DFT results

When a Sn(Sc) center (site 1 of 3) in ordered Sc0.5In0.5N [C2] (1 in every 9 substituted) is calculated with PBE, the lattice constant a is 5.685 Å, the lattice constant b is 9.829 Å, the lattice constant c is 5.687 Å and the change in volume per atom is 1.348 %.
We ran PBEsol on a Ge(Sn) center (site 1 of 2) in Ag5CuSn2 [Pmm2] (dopant: Ge, 12.5%) and found that its lattice constant a is 4.665 Å, its lattice constant b is 5.838 Å, its lattice constant c is 5.091 Å, its mean distance from the doped site to its 12 nearest neighbours is 2.880 Å and its change in volume per atom is -0.895 %.
When Li3Ag3Cl5Br [P3m1] is calculated with PBEsol, the lattice constant a is 3.714 Å and the lattice constant c is 18.87 Å.
When delafossite LaCuO2 [R-3m] is calculated with PBEsol, the lattice constant a is 3.823 Å, the lattice constant c is 16.87 Å, the density is 5.470 g/cm³, the mean distance to the nearest neighbour is 1.960 Å and the shortest distance between two atoms is 1.805 Å. Experiment gives LaCuO2 (R-3m) a = 3.83, c = 17.1 Å (diffraction).
We ran PBEsol on a Cd(In) center in ordered InP0.5As0.5 [P-4m2] (dopant: Cd, 25%) and found that its lattice constant a is 4.186 Å, its lattice constant c is 6.054 Å, its mean distance from the doped site to its 4 nearest neighbours is 2.580 Å and its change in volume per atom is -0.969 %.
We ran PBE on a Hg(Al) center in InAlS3 [R-3] (1 in every 6 substituted) and found that its lattice constant a is 6.401 Å, its lattice constant c is 17.43 Å, its mean distance from the doped site to its 6 nearest neighbours is 2.665 Å and its change in volume per atom is 2.662 %.
When SnGe3O8 [Immm] is calculated with PBEsol, the lattice constant a is 5.949 Å, the lattice constant b is 6.353 Å and the lattice constant c is 6.442 Å.
When Br substituting for S (site 6 of 6) in Mo3VS6Te2 [P3m1] (1 in 18) is calculated with PBE+D3(BJ), the lattice constant a is 3.241 Å, the lattice constant c is 24.82 Å, the mean distance from the doped site to its 3 nearest neighbours is 2.634 Å and the change in volume per atom is 0.744 %.
We ran PBEsol on a P(O) center in Bi2O2Se [I4/mmm] (1 in every 10 substituted) and found that its lattice constant a is 3.947 Å, its lattice constant c is 12.25 Å, its mean distance from the doped site to its 4 nearest neighbours is 2.594 Å and its change in volume per atom is 4.442 %.
When LiO4I [I41/a] is calculated with PBE+D3(BJ), the lattice constant a is 4.875 Å, the lattice constant c is 12.47 Å, the density is 4.435 g/cm³, the mean distance to the nearest neighbour is 1.855 Å and the mean spacing of the layers is 3.117 Å.
We ran PBE+D3(BJ) on NbSeTe [P-3m1] and found that its lattice constant a is 3.525 Å, its lattice constant c is 12.96 Å, its density is 7.132 g/cm³, its mean distance to the nearest neighbour is 2.653 Å and its mean spacing of the layers is 6.479 Å.
We ran PBE+D3(BJ) on a Mg(Bi) center (next to 1 Se and 5 Te) in BiSbSeTe2 [P1] (1 in every 6 substituted) and found that its lattice constant a is 4.210 Å, its lattice constant b is 7.298 Å, its lattice constant c is 10.20 Å, its mean distance from the doped site to its 6 nearest neighbours is 2.941 Å and its change in volume per atom is -2.154 %.
We ran PBEsol on 3C-AlN and found that its lattice constant a is 4.380 Å, its density is 3.240 g/cm³, its mean distance to the nearest neighbour is 1.897 Å and its mean distance from N to its 4 nearest neighbours is 1.897 Å. When it is measured, a = 4.38 Å (zincblende, metastable polytype). When AlN (point group 6mm, P63mc) is measured, the density is 3.26 g/cm³.
When a Nb(Ti) center in TiSnTe4 [P3m1] (1 in every 4 substituted) is calculated with PBE+D3(BJ), the lattice constant a is 3.892 Å, the lattice constant c is 13.01 Å, the mean distance from the doped site to its 6 nearest neighbours is 2.822 Å and the change in volume per atom is -0.152 %.
When ordered GaTe0.5Se0.5 [P-3m1] is calculated with PBE+D3(BJ), the lattice constant a is 3.932 Å, the lattice constant c is 16.24 Å, the density is 5.284 g/cm³, the mean distance to the nearest neighbour is 2.512 Å and the mean spacing of the layers is 8.121 Å.
We ran PBE+D3(BJ) on P substituting for Te (3-fold site) in pilsenite (Bi4Te3) [R-3m] (1 in 12) and found that its lattice constant a is 4.391 Å, its lattice constant c is 41.71 Å, its mean distance from the doped site to its 3 nearest neighbours is 2.767 Å and its change in volume per atom is -1.923 %.